DFT results

Within DFT (PBEsol), Cs2CaMgI2Br4 (space group I4/mmm) (remark: without LO-TO splitting) is found to have a highest zone-center phonon of 232 cm⁻¹. AuTlI2Br2 (space group C2/c) was studied in HISS+SOC, where its computed band gap equals 1.2 eV. Within DFT (PBEsol), Ti2SiC (space group R3m) is found to have a bulk modulus of 174 GPa. Within HSE06 hybrid DFT, ordered LiSrBr0.5Cl2.5 (space group P1) is found to have a lowest optical phonon at the zone centre (negative if imaginary) of 36.28 cm⁻¹. Within HSE06 hybrid DFT, Nb2CuCS2 (space group P3m1) is found to have a computed band gap of 0.0 eV. Si3C (space group R3m) (at 7.5 GPa) was studied in HSE03 (remark: doubtful: the result may owe much to the strain of another method's geometry), where its density of states within about 0.2 eV of the Fermi level equals 0.186 states/eV per atom and its mean Fermi velocity equals 8.700 10⁵ m/s. Within r2SCAN meta-GGA, Zr3S3SeTe2 (space group Cm) is found to have a computed smallest direct gap of 0.649 eV. Sc2MnIr2Sn (space group P-3m1) was studied in HSE06 hybrid DFT (remark: without LO-TO splitting), where its highest zone-center phonon equals 281 cm⁻¹. ZrSn2S3Se3 (space group P3m1) (+1% biaxial strain in the (0001) plane, other dimensions held) was studied in r²SCAN+D3(BJ), where its lowest optical phonon at the zone centre (negative if imaginary) equals 19.06 cm⁻¹. Within DFT (PBEsol), Cu2ZnSiS2Se2 (space group Fmm2) is found to have an electron effective mass of 0.14 electron masses. Within DFT (PBEsol), cinnabar (HgS) (space group P3221) is found to have a shear modulus (Hill average) of 14.10 GPa, a Young's modulus (Hill average) of 35.01 GPa, an elastic constant C11 of 38.04 GPa, an elastic constant C12 of 8.68 GPa, an elastic constant C13 of 15.83 GPa and an elastic constant C33 of 51.35 GPa. In experiments on it, the C11 is 35.36 GPa (cinnabar, single crystal), the C12 is 7.02 GPa (cinnabar, single crystal), the C13 is 8.66 GPa (cinnabar, single crystal) and the C33 is 50.92 GPa (cinnabar, single crystal). MgSc2Ni (space group P4/mmm) was studied in HSE06 hybrid DFT, where its bulk modulus equals 67 GPa. AgGaGeSe4 (space group I-4) (+2.4% uniaxial strain along [100]) was studied in GW (G0W0 from HSE06), where its computed band gap equals 2.5 eV. In experiments on unstrained Ag0.5Ga0.5Ge0.5Se2 (alloy, I-42d), the band gap is 1.86 eV. ScNi4Cu (space group F-43m) was studied in HSE06 hybrid DFT, where its lowest optical phonon at the zone centre (negative if imaginary) equals 121.6 cm⁻¹. ordered Mg0.25Cd0.5Zn0.25Se (space group R3m) was studied in AM05+U, where its computed band gap equals 0.9 eV. Nb6RhAu (space group Pm-3) was studied in rSCAN, where its volume equals 17 Å³ per atom. ordered Cd0.2Zn0.8S0.6Te0.4 (space group R3m) (+0.75% biaxial strain in the (11-20) plane) was studied in r2SCAN meta-GGA, where its computed smallest direct gap equals 0.736 eV. Within GFN1-xTB (tight binding), InAl3P4 (space group P3m1) (+2.25% shear strain between [0001] and [1-100]) is found to have an energy relative to the unstrained cell of 0.918 meV/atom and a shear stress of 0.573 GPa. Within r2SCAN meta-GGA, Ti2PtSi2 (space group Immm) is found to have a lattice constant a of 3.753 Å, a lattice constant b of 5.220 Å, a lattice constant c of 7.623 Å, a density of 7.716 g/cm³ and a mean distance to the nearest neighbour of 2.459 Å. Within DFT-LDA, Cs2KInBr4 (space group P2/m) is found to have a volume of 38 Å³ per atom. Within OFR2, Sr8RuIr3 (space group Pm-3m) is found to have a volume of 31 Å³ per atom. LaIr (space group R-3m) was studied in HSE06 hybrid DFT, where its computed band gap equals 0.0 eV. Within r²SCAN+rVV10, RbScMnCl6 (space group P312) is found to have a computed band gap of 3.0 eV. K3AlP2 (space group Ibam) (+0.8% biaxial strain in the (001) plane) was studied in DFT (PBEsol) (remark: doubtful), where its static dielectric constant equals 11. Within DFT (PBEsol), Ca2Mg3Au (space group R-3m) is found to have a resistivity times mean free path, ρλ (along c) of 13.27 10⁻¹⁶ Ω m², a Poisson's ratio (Hill average) of 0.288, a longitudinal speed of sound in a polycrystal of 4.165 km/s, a transverse speed of sound in a polycrystal of 2.273 km/s and an elastic Debye temperature of 260.0 K. BiAsO4 (space group I41/a) (-1.5% biaxial strain in the (110) plane, other dimensions held) was studied in DFT (PBEsol), where its energy relative to the unstrained cell equals 5.828 meV/atom and its mean in-plane stress, positive in tension equals -5.142 GPa. Within DFT (PBEsol), AgCuHgGeSe4 (space group I-4) is found to have a shear modulus (Hill average) of 18.58 GPa, a Young's modulus (Hill average) of 50.62 GPa, an elastic constant C11 of 78.29 GPa, an elastic constant C12 of 54.40 GPa, an elastic constant C13 of 53.72 GPa and an elastic constant C33 of 70.92 GPa. Within r2SCAN meta-GGA, GaAl4P2As3 (space group I-4m2) (-1.5% uniaxial strain along [110]) (remark: without LO-TO splitting) is found to have a highest zone-center phonon of 444 cm⁻¹. ZnCd2O3 (space group Cc) was studied in DFT (PBEsol), where its volume equals 14 Å³ per atom. Within GFN1-xTB (tight binding), ordered ZrS0.25Se1.75 (space group P3m1) (remark: doubtful: it relaxed to a cell whose proportions differ from the given one's by over 8%; without LO-TO splitting) is found to have a highest zone-center phonon of 251 cm⁻¹. distrontium cuprate (space group Immm) (+1% biaxial strain in the (010) plane) was studied in PET-OMAD-S (machine-learned potential) (remark: without LO-TO splitting), where its highest zone-center phonon equals 543 cm⁻¹. Within HSE06 hybrid DFT, ordered In0.25Al0.75Sb0.5As0.5 (space group Cm) (-1.6% biaxial strain in the (010) plane) is found to have a computed band gap of 0.7 eV.